Computed values

| formula | space group | case | functional | remark | result | experiment |
|---|---|---|---|---|---|---|
| La2NSeF | C2/m | (110) surface, 3.8 Å film | HISS | doubtful: the cells may differ in a second way, such as a distortion that only some of them made, so their differences needn't come from the stated change | calculated direct gap Eg,dir 2.717 eV | - |
| Rb2CaZn2S4(010) slab | #12 | d_slab = 7.9 Å | N12-SX | - | calculated direct gap Eg,dir 2.528 eV | - |
| In5P2As2Sb(010) slab | #8 | d_slab = 8.6 Å | PBEsol | - | calculated direct gap Eg,dir 1.002 eV | - |
| SbAt3 | R-3 | sheet, 2 layers | HSE06+D3(BJ) | - | calculated direct gap Eg,dir 2.103 eV; mh* (harmonic average over directions) 1.360 mₑ | - |
| SrZn2P2(11-20) slab | #164 | d_slab = 4.0 Å | r2SCAN | - | calculated direct gap Eg,dir 1.867 eV | bulk SrZn2P2 (P-3m1): smallest direct gap = 1.89 eV (powder, diffuse reflectance) |
| MgZrN2 | - | (001) film, about 11 Å thick ({11-20} on the underlying hexagonal axes) | rev-vdW-DF2 | - | calculated direct gap Eg,dir 1.472 eV | - |
| RbTlAu2I4(010) slab | #23 | d_slab = 12.8 Å | HSE06 | - | calculated direct gap Eg,dir 3.564 eV | - |
| NaGaO2 | - | (010) film, about 7 Å thick, with Cu for the outermost Na | HSE06 | - | calculated direct gap Eg,dir 3.256 eV | - |
| β-strontium cyanamide(10-10) slab | - | d_slab = 3.4 Å | HSE06 | - | calculated direct gap Eg,dir 2.229 eV | - |
| WSnF5(100) slab | #15 | d_slab = 8.4 Å | r2SCAN+SOC | doubtful: the gap is so narrow that the bands may be crossed or inverted | calculated direct gap Eg,dir 0.025 eV | - |
| Ge2SeTe | #26 | free-standing 2D crystal, 1 layer thick | MS1 | - | calculated direct gap Eg,dir 0.984 eV | - |
| MgCd2STe2(010) slab | #8 | d_slab = 6.6 Å | r2SCAN | - | calculated direct gap Eg,dir 2.389 eV | - |
| InAsF6 | R-3 | (11-20) surface, 11.4 Å film | r2SCAN | - | calculated direct gap Eg,dir 4.164 eV | - |
| RbSbO2(001) slab | #15 | d_slab = 7.0 Å | r2SCAN | - | calculated direct gap Eg,dir 2.599 eV | - |
| LiLaAg2P2 | P-3m1 | - | sX-LDA | doubtful: the gap is so narrow that the bands may be crossed or inverted | calculated direct gap Eg,dir 0.935 eV | - |
| TeAsI | #11 | free-standing 2D crystal, 4L | LDA | - | calculated direct gap Eg,dir 0.934 eV | - |